We ran PW91 on Au$_{3}$Ta (Fm-3m) and found that its atomic volume is 18 Å^3/atom. When IrMo$_{3}$ (Pm-3n) (in the unit cell of Nb$_{3}$Ir) is calculated with PBEsol, the lowest ω$_{opt}$(Γ) (< 0 if imaginary) is 70.49 cm-1. When AlLaSi (P-6m2) is calculated with PW91 (remark: doubtful), the density of electronic states g(E) within roughly 0.2 eV on either side of the Fermi level is 0.220 states/eV per atom. When AgAl (P4/nmm) is calculated with LDA, the density of electronic states g(E) within roughly 0.2 eV on either side of the Fermi level is 0.381 states/eV per atom and the Fermi velocity averaged over the Fermi surface is 8.858 10⁵ m/s. We ran r2SCAN on hexagonal Li3P (P63/mmc) and found that its calculated energy band gap is 1.1 eV. When rhombohedral sodium azide is calculated with GW (G₀W₀@PBE), the calculated energy band gap is 7.5 eV. We ran PBEsol on InAgAu (F-43m) and found that its resistivity ρ at 300 K is 11 μΩ cm. When Hg2ZnS3 (P3m1) is calculated with r2SCAN, the atomic volume is 24 Å^3/atom. When unstrained Pt (Fm-3m) is measured, the electron–phonon coupling constant is 0.6 (empirical, from tunnelling, Tc and specific heat). We ran PBEsol on platinum (Fm-3m) (+1.2% shear deformation between [110] and [001]) and found that its electron-phonon coupling constant λ is 0.551 and its mean free path of electrons at 300 K is 5.859 nm. We ran AM05 on AgCu2Ge (Fm-3m) and found that its formation energy from the elements is 0.1 eV/atom. We ran rSCAN on GaBiN$_{2}$ (P-4m2) and found that its density of electronic states g(E) within roughly 0.2 eV on either side of the Fermi level is 0.162 states/eV per atom and its Fermi velocity averaged over the Fermi surface is 3.683 10⁵ m/s. When VLu$_{2}$PO$_{8}$ (I-4m2) is calculated with HSE03, the calculated energy band gap is 4.4 eV. We ran PBEsol on CaF2-type Ga$_{2}$Pt (+1% biaxial strain parallel to (110)) and found that its density ρ is 10.65 g/cm³, its ⟨d$_{NN}$⟩ is 2.565 Å, its shortest Pt–neighbor distance in the first coordination shell is 2.565 Å, its longest Pt–neighbour distance in the first coordination sphere is 2.573 Å and its out-of-plane strain ε$_{⊥}$ for the (110) orientation is -1.502 %. Measurements on unstrained ZnO (adamantine, P63mc) find a band gap of 3.3 eV (300 K). We ran HSE06@PBE on wurtzite zinc monoxide ((0001) biaxial strain, ε$_{∥}$ = -1.5%, ε$_{⊥}$ = 0) and found that its calculated minimum direct energy gap is 2.635 eV. We ran PET-MAD-S 1.6 (machine-learned potential) on InScN$_{2}$ (R3m) and found that its lowest ω$_{opt}$(Γ) (< 0 if imaginary) is 108.3 cm-1, its lattice thermal conductivity at 300 K, averaged over x, y and z is 62.51 W/mK, its in-plane (⊥ c) lattice thermal conductivity at 300 K is 72.25 W/mK, its lattice thermal conductivity κ$_{L}$ along c at 300 K is 43.04 W/mK and its orientation-averaged phonon thermal conductivity at 300 K for isotopically pure material is 62.82 W/mK. Measurements on ZrC (Fm-3m) find a volume of 12.98 Å³/atom (298 K, diffraction). When rock-salt ZrC (Fm-3m) is calculated with PBEsol, the atomic volume is 13 Å^3/atom.